Calculated properties

| Formula | Symmetry | Case | lab value | Method | Remark | Result |
|---|---|---|---|---|---|---|
| Zn6S5Se | P3m1 | +1.5% biaxial strain in the (0001) plane | - | PET-OMat-S (machine-learned potential) | - | mean atomic volume 21.2 Å^3/atom |
| HfN | No. 194 | pressurized to 10 GPa | HfN (Fm-3m) at ambient pressure: band gap 0 eV (a metal, no gap) | GGA-PBE | - | calculated bandgap 0.00 eV |
| GaAlB<sub>2</sub>Sb<sub>4</sub> | No. 25 | - | - | GGA-PBE | - | electronic density of states near the Fermi level (within about 0.2 eV) 0.293 states/eV per atom |
| TiCo2Ni | P4/mmm | +0.8% biaxial strain in the (100) plane | - | GGA-PBEsol | - | calculated bandgap 0.00 eV |
| ordered W<sub>0.5</sub>Mo<sub>0.5</sub>O<sub>3</sub> | - | ultrathin sheet, +1.5% in-plane biaxial strain | - | GGA-PBE | doubtful | work function 7.87 eV |
| Cs<sub>2</sub>HgSe | No. 225 | constrained to the Cs<sub>2</sub>HgTe lattice | - | HSE06 | - | calculated bandgap 2.21 eV |
| La<sub>2</sub>MnAlO<sub>6</sub> | No. 123 | pressurized to 10 GPa | - | GGA-PBEsol | - | electronic density of states near the Fermi level (within about 0.2 eV) 0.239 states/eV per atom; degree of spin polarisation around E<sub>F</sub> -54.95 % |
| SrGa<sub>2</sub>Al<sub>2</sub> | No. 44 | - | - | PET-MAD-S 1.6 (machine-learned potential) | - | bulk modulus B 53 GPa |
| ScTaO<sub>4</sub> | No. 65 | -1% isotropic strain within the (100) plane | - | GW (G0W0 from PBE) | - | calculated bandgap 4.12 eV |
| VZn2Al | P4/mmm | - | - | LDA | - | bulk modulus B 145 GPa |
| Pd2 S2 Se1 Te1 | No. 4 | - | - | rVV10 | - | mean atomic volume 22.7 Å^3/atom |
| NaBaZrBiO<sub>6</sub> | No. 216 | -2.4% isotropic strain within the (001) plane | - | GGA-PBE | doubtful | calculated bandgap 1.61 eV |
| Pt2In3Ga | P-4m2 | at 3 GPa | - | GGA-PBE | - | volumetric change -2.874 % |
| CaH<sub>2</sub> | No. 225 | pressurized to 1.5 GPa | - | AM05 | without LO-TO splitting | top zone-centre optical mode 949 cm-1 |
| MgSn2ZnO4 | P4/nmm | at 4 GPa | - | r2SCAN+SOC | - | average electron effective mass 0.54 m_e |
| CaZrCo4Si4 | C2/m | - | - | LDA | doubtful: the average over energy may be far from the value at the Fermi level itself, and can even change the other way | electronic density of states near the Fermi level (within about 0.2 eV) 0.556 states/eV per atom |
| ordered WS<sub>1.5</sub>Se<sub>0.5</sub> | No. 8 | +1% isotropic strain within the (100) plane | - | r²SCAN | doubtful: it includes the strain energy of another functional's geometry | E<sub>strained</sub> − E<sub>unstrained</sub> -3.274 meV/atom |
| Tl<sub>2</sub>SnGeCl<sub>6</sub> | No. 123 | pressurized to 8 GPa | - | GGA-PBEsol | - | mean atomic volume 24.6 Å^3/atom |
| Ga<sub>4</sub>Al<sub>2</sub>N<sub>5</sub>Sb | No. 6 | - | - | GGA-PBEsol | - | bulk modulus B 121 GPa |
| Co<sub>3</sub>Cu<sub>3</sub>Al<sub>2</sub> | No. 166 | - | - | GGA-PBEsol | - | magnetic moment 0.37 μB per atom |
| NaLiNi<sub>2</sub>O<sub>4</sub> | No. 10 | - | - | GGA-PBE | - | heat of formation -1.20 eV/atom |
| ZrTiSn<sub>2</sub>Se<sub>8</sub> | No. 10 | - | - | GGA-PBE | - | calculated bandgap 0.00 eV |
| In<sub>2</sub>CuCl<sub>3</sub> | No. 164 | - | - | GGA-PBEsol | - | ρ<sub>calc</sub> 4.917 g/cc; average nearest-neighbor distance 2.761 angstrom; a 3.619 angstrom; unit-cell edge length c 11.89 angstrom; ⟨d<sub>NN</sub>⟩ (In site, 6-fold coordination) 3.111 angstrom |
| LiHTe | No. 26 | - | - | GGA-PBE | - | mean atomic volume 23.7 Å^3/atom |
| ordered Ga<sub>0.75</sub>Al<sub>0.25</sub>N | No. 156 | - | - | PET-OMat-S (machine-learned potential) | - | heat of formation -0.75 eV/atom |
| KTaO<sub>3</sub> | No. 221 | - | - | r²SCAN | doubtful | harmonic mean of the directional hole effective masses 1.450 m_e |
| BiGe<sub>2</sub>SbTe<sub>5</sub> | No. 156 | - | - | rVV10 | - | mean atomic volume 32.1 Å^3/atom |
| ordered Cd<sub>0.75</sub>Zn<sub>0.25</sub>S | No. 215 | sheared by +4.5% between the [001] and [110] axes | - | GGA-PBEsol | - | E<sub>strained</sub> − E<sub>unstrained</sub> 4.409 meV/atom; σ<sub>shear</sub> 1.355 GPa |
| β-tridymite SiO2 | P63/mmc | -3% biaxial strain in the (11-20) plane, other dimensions held | - | non-SCC DFTB (tight binding) | - | E<sub>strained</sub> − E<sub>unstrained</sub> 35.06 meV/atom; avg. in-plane stress (+ = tension) -12.19 GPa |
| HfZrO4 | Cmmm | - | - | SevenNet-0 (machine-learned potential) | - | wavenumber of the lowest-lying optical phonon at the Brillouin zone centre (negative if imaginary) 96.10 cm-1 |
| Ba<sub>2</sub>ZrTaO<sub>6</sub> | No. 123 | +2% uniaxial deformation along [100] | - | RPBE | - | electronic density of states near the Fermi level (within about 0.2 eV) 0.203 states/eV per atom |
| ordered InSe<sub>0.5</sub>S<sub>0.5</sub> | - | ultrathin sheet | - | GGA-PBEsol | - | average two-dimensional elastic modulus E<sub>2D</sub> 53.97 N/m |